First-principles data

Q: What does DFT (PBE) give for BeZnS<sub>2</sub> in P-4m2, tetragonal?
A: The B<sub>0</sub> is 81 GPa.

Q: What does DFT (PBEsol) give for wurtzite SiC (under 4 GPa pressure)?
A: The B<sub>0</sub> is 238 GPa.
When SiC (zinc blende (3C, beta), F-43m) at ambient pressure is measured, the bulk modulus is 225 GPa (quoted earlier experiment).

Task: estimate the DFT (PBEsol) result for Si3GeO8 in Immm.
Answer: B<sub>0</sub> 275 GPa

Task: estimate the DFT (PBEsol) result for ZnTe in F-43m, cubic.
Answer: B<sub>0</sub> 51 GPa
As measured, ZnTe (F-43m) has a bulk modulus of 50.9 GPa.